CuZnO2, (110) film, about 8 Å thick ({110} on the underlying tetragonal axes), with Pb for the outermost Cu
functional: r2SCAN
maximum site-projected spin moment: 0.519 μ_B

AlGaN2 (space group Pca21), (100) surface, 8.2 Å film
functional: PBEsol
IP: 5.8 eV

InGa2PAs2 (space group P3m1)
functional: r2SCAN
theoretical largest energy gap near the Fermi level: 0.482 eV
theoretical ε(lowest unoccupied) − ε(highest occupied): 0.482 eV

trigonal B2AlAsSb2 (space group P3m1, No. 156), Bi-for-Sb substitution (BiSb) (4-fold site), substituted fraction x = 1/8
functional: PBEsol
a-axis length: 3.809 Å
c lattice constant: 9.490 Å
average of the 4 shortest interatomic distances from the doping site: 2.370 Å
relative change in volume per atom: 1.000 %

monoclinic W2MoGeSi5 (space group Cm, No. 8), (010) surface, 6.8-Å-thick slab
functional: PBEsol
E_vac − E_F: 4.4 eV

CuPt-ordered In0.5Ga0.5Sb (space group R3m, No. 160)
functional: PET-OMat-S (machine-learned potential)
ΔH_f: -0.1 eV/atom

hexagonal Mn2BiAs (space group P-6m2, No. 187), (11-20) surface, 7.6-Å-thick slab
functional: PBEsol
electronic density of states near the Fermi level (within about 0.2 eV): 0.556 states/eV per atom
spin polarization near the Fermi level: 0.59 %
maximum site-projected spin moment: 3.164 μ_B

CsCl-type TiRu
functional: PBEsol
average volume per atom: 14 Å³/atom
experimental value: volume 14.47 Å³/atom (diffraction)

monoclinic Zr4AgCu (space group C2/m, No. 12), (100) surface, 22.7-Å-thick slab
functional: r2SCAN
electronic density of states near the Fermi level (within about 0.2 eV): 0.884 states/eV per atom

ordered PtGe0.5Si0.5, (001)-oriented film, ~11 Å thick, indexed on the ordered crystal's axes, outermost Si replaced by Sn
functional: HSEsol
remark: doubtful: this k-mesh is coarse for a metal
E_vac − E_F: 4.4 eV

tetragonal zirconium oxide, P-for-O substitution (PO), substituted fraction x = 1/16
functional: PBEsol
substitution energy E_sub: 9.1 eV

trigonal ordered GaP0.5As0.5 (space group P3m1, No. 156), (11-20) surface, 7.8-Å-thick slab
functional: PBEsol+D3(BJ)
remark: doubtful: it includes the strain energy of another functional's geometry
E_surf: 1.0 J/m^2

BN, O substituting for N in a sheet, 1 in 16
functional: HSE06
remark: doubtful: the run may have ended in a false, metastable or unconverged electronic or spin state
E_vac − E_F: 1.6 eV

cubic Sn3PbSe4 (space group Pm-3m, No. 221), Na-for-Pb substitution (NaPb), substituted fraction x = 1/4
functional: r2SCAN
a-axis length: 6.023 Å
relative change in volume per atom: -1.295 %

Hf3SeS4Te, ultrathin sheet
functional: PBE
remark: doubtful: the cell and its end members may not have kept one structure
alloy formation energy referenced to the corresponding Hf3Se5Te and Hf3S5Te sheets: -0.260 meV atom⁻¹

TaWSe4 (space group P-6m2), Mo substituting for W, 1 in 4
functional: PET-OMat-S (machine-learned potential)
remark: doubtful: it includes the strain energy of another functional's geometry
substitution energy E_sub: -0.4 eV

trigonal ordered PbGe0.5Si1.5C3 (space group P31m, No. 157)
functional: PBEsol
average volume per atom: 13 Å³/atom

Ag3Cu3In2 (space group Pmm2)
functional: PBEsol
theoretical bandgap energy: 0.0 eV

galena (lead sulphide) (space group Fm-3m, No. 225)
functional: vdW-DF-C09
theoretical minimum direct band gap: 0.431 eV
experimental value: smallest direct gap 0.41 eV (rocksalt, 300 K)

MnP-type nickel monosilicide (space group Pnma, No. 62), (100) surface, 5.2-Å-thick slab
functional: PBE
electronic density of states near the Fermi level (within about 0.2 eV): 0.724 states/eV per atom

cubic OsRhAl2 (space group Fm-3m, No. 225), (110) surface, 12.7-Å-thick slab
functional: PBE
remark: doubtful: it includes the strain energy of another functional's geometry
E_surf: 2.3 J/m^2

tetragonal NbRu3 (space group P4/mmm, No. 123), Cu-for-Ru substitution (CuRu) (site 2 of 2), -1.6% equibiaxial strain parallel to (001), Cu doping level 8.33%
functional: PBE
electronic density of states near the Fermi level (within about 0.4 eV): 0.936 states/eV per atom

NbWS4 (space group P-6m2), Fe substituting for Nb, 1 in 4
functional: PBE+D3(BJ)
remark: doubtful
a-axis length: 3.187 Å
c lattice constant: 11.96 Å
average of the 6 shortest interatomic distances from the doping site: 2.318 Å
relative change in volume per atom: -2.525 %

trigonal Mg2Zn2Cd2SSe5 (space group P3m1, No. 156)
functional: PBE
ΔH_f: -0.8 eV/atom